Calculated properties

Compound & Space group & Case & Theory & Remark & Result & experiment \\
\hline
HfZrTiN3 & P-3m1 & P-3m1 order with 0% unlike pairs & r²SCAN & doubtful: it includes the strain energy of another functional's geometry & ΔHf -2.0 eV/atom & - \\
ZrSnO₃ & P4mm & - & r²SCAN & - & density ρ 5.918 g cm⁻³; mean nearest-neighbour distance 2.092 Å; unit-cell edge length a 4.074 Å; lattice constant c 4.360 Å; ⟨d⟩ from the Sn site to its 4 NNs 2.420 Å & - \\
Sn₂Cu₃Ni₃ & R3m & - & MACE-MPA-0 (machine-learned potential) & - & elastic constant C11 210.0 GPa; elastic constant C12 114.2 GPa; elastic constant C13 80.82 GPa; elastic constant C33 239.6 GPa; elastic constant C44 19.76 GPa & - \\
Cu₃Ni & Pm-3m & lattice fixed to that of PtCu₃ & EAM (force field) & without LO-TO splitting & top zone-centre optical mode 279 cm^-1 & - \\
ZrY₂O₅ & C2/c & - & GGA-PBE & without LO-TO splitting & top zone-centre optical mode 679 cm^-1 & - \\
GaSe & - & freestanding sheet, lattice fixed to that of GaTe & GGA-PBE & - & mean nearest-neighbour distance 2.521 Å; thickness d from the bottommost to the topmost atom 5.006 Å; ⟨d⟩ from the Se site to its 3 NNs 2.577 Å & - \\
B2 RbBr & - & - & optB88-vdW & without LO-TO splitting & top zone-centre optical mode 83 cm^-1 & RbBr (Fm-3m): highest zone-centre phonon = 88 cm⁻¹ (film, far-infrared transmission) \\
GeSSe & P3m1 & - & DFT-LDA & - & density of states within about 0.2 eV of the Fermi energy 0.212 states/eV per atom & - \\
MoReS2Te2 & - & sheet, +2.4% uniaxial strain along a shortest lattice vector, other dimensions held & GGA-PBEsol & - & density of states within about 0.2 eV of the Fermi energy 0.572 states/eV per atom; strain energy Es 5.153 meV per atom; 2D uniaxial stress σ (positive in tension) 2.003 N/m & - \\
Pb₂ScSbO₆ & P4/mmm & - & GGA-PBEsol & - & elastic constant C13 92.42 GPa; elastic constant C33 295.1 GPa; elastic constant C44 78.68 GPa; ν_VRH 0.271; longitudinal wave velocity of the polycrystalline aggregate 5.671 km/s; aggregate shear-wave velocity VS 3.177 km/s & - \\
ordered W₀.₅Mo₀.₅O₃ & Pmma & ordering with Pmma symmetry, 33% of pairs unlike & vdW-DF2 & doubtful & density of states within about 0.4 eV of the Fermi energy 0.061 states/eV per atom & - \\
Mg2TiSiO6 & R3 & +3% uniaxial strain along [0001] & DFT-LDA & - & calculated energy gap 3.5 eV & - \\